Calculations on Ga3BiTe2 (space group I4/mmm, no. 139) with HSE06 hybrid DFT yield a calculated bandgap of 0.0 eV.
With r2SCAN meta-GGA, we obtain for MgMn2O4 (magnesium manganite) (space group Cmcm, no. 63) a calculated bandgap of 0.0 eV.
With DD-RSH-CAM, we obtain for C9H6CrO3 (benzene chromium tricarbonyl) (space group P21/m, no. 11) (at 3 GPa) a calculated bandgap of 5.7 eV.
Calculations on Cd6Zn4Se2TeS7 (space group Pm, no. 6) with HSE06 hybrid DFT yield a calculated bandgap of 1.1 eV.
With DFT (PBEsol), we obtain for LiPt3 (space group Pm-3m, no. 221) a calculated bandgap of 0.0 eV.
Calculations on C24H16 (space group P21, no. 4) with DFT-LDA yield a calculated bandgap of 1.0 eV. Experimentally, C24H16 (P21) has an optical gap of 2.21 eV (film, UV-vis absorption onset).
With vdW-DF-C09, we obtain for YHf2Al4 (space group I4/mmm, no. 139) ((001) in-plane biaxial strain of +1.6%) a calculated bandgap of 0.0 eV.
With TPSS, we obtain for Ru2Cu3PtAl6 (space group P4/mmm, no. 123) a calculated bandgap of 0.0 eV.
Calculations on WGe2 (tungsten digermanide) (space group I4/mmm, no. 139) with DFT-LDA yield a calculated bandgap of 0.0 eV.
Calculations on RaCrS2 (space group P4/nmm) (+1.5% biaxial strain in the (001) plane) with r2SCAN meta-GGA yield a calculated bandgap of 0.0 eV.
With evGW0@r2SCAN, we obtain for Tl2GeI4 (space group I4/mmm) (on the lattice of Cs2GeI4) a calculated bandgap of 1.5 eV.
Calculations on Rb2TiWN4 (space group I-4, no. 82) ((001) in-plane biaxial strain of -1%) with HSE06 hybrid DFT yield a calculated bandgap of 2.7 eV.
With HISS, we obtain for NbRu4Al3 (space group Cmmm) (-0.8% biaxial strain in the (100) plane) a calculated bandgap of 0.0 eV.
With GW (G0W0@PBE), we obtain for Rb2Pb2AsP (space group R3m, no. 160) (lattice parameters set to Cs2Pb2AsP values) a calculated bandgap of 0.5 eV.
With HSE06 hybrid DFT, we obtain for V2GaC (space group P63/mmc) a calculated bandgap of 0.0 eV.
With HSE06 hybrid DFT, we obtain for NpAsTe (space group P4/nmm) a calculated bandgap of 0.0 eV.
With PBE0-1/3, we obtain for Al4B3Sb7 (space group Imm2, no. 44) a calculated bandgap of 2.0 eV.
Calculations on HfMn3Ga8 (space group P3m1, no. 156) (at 6 GPa) with PBEsol+DMFT yield a calculated bandgap of 0.0 eV.
With HSE06+D3(BJ), we obtain for C6H16O14 (space group P-1) (-1.5% biaxial strain in the (001) plane) a calculated bandgap of 6.7 eV.
Calculations on MgSnPBi (space group I212121, no. 24) with TPSS yield a calculated bandgap of 0.0 eV.
Calculations on pyrite-type nickel fluoride (↑↑↓↓ spin order) with evGW0@r2SCAN (remark: doubtful: the step to a band edge, which was taken from another method's bands, may not hold here) yield a calculated bandgap of 7.1 eV. When NiF2 (P42/mnm) is measured, the band gap is 9.0 eV.
Calculations on Cu2HgAl2S5 (space group P1) (Cm order with 68% unlike pairs) with revPBE0 yield a calculated bandgap of 2.5 eV.
Calculations on Ti4CoCu (space group P4/mmm, no. 123) with r2SCAN meta-GGA yield a calculated bandgap of 0.0 eV.
Calculations on CsTaF6 (cesium hexafluorotantalate) (space group R-3, no. 148) with HSE06 hybrid DFT yield a calculated bandgap of 8.1 eV.
With BEEF-vdW, we obtain for V3WSi2C6 (space group P3m1) (on the lattice of Nb3WSi2C6) a calculated bandgap of 0.0 eV.
With DD-RSH-CAM, we obtain for Cs2LiInCl6 (space group Fm-3m, no. 225) a calculated bandgap of 6.0 eV.
With M06-2X, we obtain for C4H3RuO4P (space group Cc, no. 9) a calculated bandgap of 7.0 eV.
Calculations on chalcopyrite ZnSnP2 (space group I-42d) (-2% biaxial strain in the (001) plane) with DFT (PBEsol) yield a calculated bandgap of 0.8 eV. When unstrained ZnSnP2 (I-42d) is measured, the band gap is 1.45 eV (298 K).
Calculations on Sn3AsO4F3 (space group R3, no. 146) with HSEsol yield a calculated bandgap of 4.2 eV.
With HSE06 hybrid DFT, we obtain for PbMn4Se2Te3 (space group I-4m2) a calculated bandgap of 1.2 eV.
Calculations on HfTiZr4Si4 (space group P4/m, no. 83) ((001) in-plane biaxial strain of -2%) with HSE06 hybrid DFT yield a calculated bandgap of 0.0 eV.
Calculations on Rb2CdGeSe4 (space group I-4, no. 82) (I-4 site ordering, fraction of unlike pairs = 33%) with GW (G0W0@r2SCAN) yield a calculated bandgap of 1.9 eV.